Calculated properties

compound & symmetry & method & volume [Å³/atom] & experiment \\
\hline
V2WO7 & P21/c & r2SCAN+U+rVV10 & 10.5 & - \\
TiSn3Sb5 & Cmmm & r2SCAN+rVV10 & 26.4 & - \\
Ni$_3$AgAs$_3$ & Pmmn, No. 59 & r2SCAN+rVV10 & 14.6 & - \\
SrAg$_2$Al & Pnma, No. 62 & r2SCAN meta-GGA & 23.0 & - \\
cubic perovskite LaCoO$_3$ & - & r2SCAN meta-GGA & 10.9 & volume = 11.15 Å³/atom (diffraction) \\
Cu$_2$Sn$_3$SiN$_4$ & Cm, No. 8 & r2SCAN+rVV10 & 18.1 & - \\
CrAgAl$_2$ & P4/nmm, No. 129 & r2SCAN meta-GGA & 14.9 & - \\
Ca$_2$TiF$_6$ & P$\bar{3}$m1, No. 164 & r2SCAN+U & 12.8 & - \\
Ti$_2$Nb$_7$S$_{14}$ & Cmcm, No. 63 & r2SCAN meta-GGA & 18.3 & - \\
Ag$_3$InHfO$_5$ & Cm, No. 8 & r2SCAN meta-GGA & 13.8 & - \\
Cu$_3$SnO$_5$ & P2$_1$, No. 4 & r2SCAN+rVV10 & 10.7 & - \\
CaMgFeTe$_3$ & P2$_1$/m, No. 11 & r2SCAN meta-GGA & 30.8 & - \\
Al$_4$Ge$_3$ & Imm2, No. 44 & r2SCAN meta-GGA & 21.6 & - \\
LuMn$_4$Si$_3$N & Cmcm, No. 63 & r2SCAN meta-GGA & 12.7 & - \\
Sc2NiGa & Fm-3m & r2SCAN meta-GGA & 17.2 & - \\
Zn$_3$WO$_5$ & P3, No. 143 & r2SCAN meta-GGA & 11.5 & - \\
NiFe2SiO6 & Pnma & r2SCAN+U & 10.6 & - \\
Nb$_3$V$_2$Ge & P1, No. 1 & r2SCAN meta-GGA & 15.9 & - \\
YGaMoO$_6$ & P2$_1$/c, No. 14 & r2SCAN meta-GGA & 11.6 & - \\
Os$_2$HfGe & Fm$\bar{3}$m, No. 225 & r2SCAN+rVV10 & 15.2 & - \\
LiRh2Ga & Fm-3m & DFT (PBEsol) & 12.6 & - \\
TiVN$_2$ & C2/c, No. 15 & r2SCAN meta-GGA & 9.3 & - \\
BaGa$_5$Si$_3$ & P4mm, No. 99 & r2SCAN meta-GGA & 22.4 & - \\
ZnCr$_4$N$_3$ & C2/m, No. 12 & r2SCAN meta-GGA & 10.4 & - \\
Ti$_3$OsIr & I4mm, No. 107 & r2SCAN meta-GGA & 15.0 & - \\
Al$_3$SbO$_6$ & P2$_1$/m, No. 11 & r2SCAN+rVV10 & 10.9 & - \\
Co$_3$In$_3$P$_4$ & Cmc2$_1$, No. 36 & r2SCAN+rVV10 & 16.4 & - \\
MgMoF$_8$ & P2$_1$, No. 4 & r2SCAN+rVV10 & 13.4 & - \\
PrZn$_3$WN$_5$ & P1, No. 1 & r2SCAN meta-GGA & 13.9 & - \\
Fe2TiGa & I4/mmm & r2SCAN meta-GGA & 13.3 & Fe2TiGa (Fm-3m): volume = 12.54 Å³/atom (diffraction) \\
LiTa$_{12}$O$_{12}$ & Im$\bar{3}$m, No. 229 & r2SCAN meta-GGA & 12.1 & - \\
CoRh$_3$O$_6$ & R3, No. 146 & r2SCAN+U & 10.4 & - \\